At the r2SCAN+rVV10 level, rock-salt SrO (space group Fm-3m) shows an atomic volume of 17.0 A^3/atom. Experiment gives it a volume of 14.99 Å³/atom (diffraction). At the r2SCAN+rVV10 level, Cu2CdGeTe4 (space group I-42m) shows a calculated band-gap energy of 0.16 eV. According to r²SCAN, LiGaO2 (lithium gallate) (space group I41/amd) has a magnetization M of 0.00 μB/atom. According to r2SCAN+U, Li5Co2MnO8 (space group C2/m) has a largest site-resolved magnetic moment of 2.61 μ_B, a saturation magnetisation μ_0M_s of 0.00 T and an energy change from FM to the most stable non-FM ordering of -3 meV per magnetic atom. According to r2SCAN+U, NaFeO2 (space group C2) has a calculated band-gap energy of 3.45 eV. According to r²SCAN, LiNpN2 (space group I41/amd) has an atomic volume of 13.0 A^3/atom. According to r2SCAN+U, FrFeSn2O6 (space group P2/m) has an enthalpy of formation of -1.83 eV/atom. According to r²SCAN, Ra2BaUO6 (space group P-1) has an atomic volume of 21.1 A^3/atom. At the HSE level, Na2CuTaSe4 (space group Pma2) shows a calculated Eg (direct) of 3.07 eV, a D_calc of 3.47 g cm⁻³ and an E_compound − E_competing phases of 12 meV atom⁻¹. According to r²SCAN, EuCo2P2 (space group I4/mmm) has a rigidity modulus of 49.2 GPa. According to GGA-PBE, CsBaSbSe4 (space group P21/m) has a D_calc of 4.28 g cm⁻³, an E_compound − E_competing phases of 6 meV atom⁻¹ and a cohesive energy of the solid of 3.28 eV/atom. At the r²SCAN level, ThCuAl (space group P-62m) shows a rigidity modulus of 38 GPa and a Young modulus of 100 GPa. At the r2SCAN+U level, KZrVF6 (space group F-43m) shows an enthalpy of formation of -3.28 eV/atom. At the the learned potential PET-OMATPES level, Rb2Mn2Co2H13 (space group Imm2) shows an energy above the crystal of the most stable alternative structure found, with both relaxed and evaluated by a machine-learned potential of -80 meV atom⁻¹. According to r²SCAN, Mg2NiSi (space group P63/mmc) has an atomic volume of 15.6 A^3/atom. According to r²SCAN, CaBe2P2 (space group P-3m1) has an atomic volume of 16.0 A^3/atom.